YZn5 (P6/mmm): calculated and measured properties

### Lattice constant a
| source | value | notes |
|---|---|---|
| PBEsol | 5.215 Å | calculated |
| PBE | 5.318 Å | calculated |
| r²SCAN | 5.268 Å | calculated |
| experiment | 5.185 Å | diffraction |

### Lattice constant c
| source | value | notes |
|---|---|---|
| PBE | 4.203 Å | calculated |
| r²SCAN | 4.131 Å | calculated |
| PBEsol | 4.117 Å | calculated |
| experiment | 4.382 Å | diffraction |

### Volume
| source | value | notes |
|---|---|---|
| PET-OMAD-S (machine-learned potential) | 16.23 Å³/atom | calculated |
| TM | 16.27 Å³/atom | calculated |
| SevenNet-l3i5 (machine-learned potential) | 17.22 Å³/atom | calculated |
| AM05 | 16.05 Å³/atom | calculated |
| r²SCAN+rVV10 | 16.32 Å³/atom | calculated |
| LDA | 15.47 Å³/atom | calculated |
| MACE-MPA-0 (machine-learned potential) | 16.98 Å³/atom | calculated |
| PBEsol | 16.22 Å³/atom | calculated |
| r²SCAN+SOC | 16.54 Å³/atom | calculated |
| WC | 16.09 Å³/atom | calculated |
| rSCAN | 16.42 Å³/atom | calculated |
| PBE | 17.09 Å³/atom | calculated |
| r²SCAN | 16.55 Å³/atom | calculated |
| HSE06 | 17.19 Å³/atom | calculated |
| experiment | 17.00 Å³/atom | diffraction |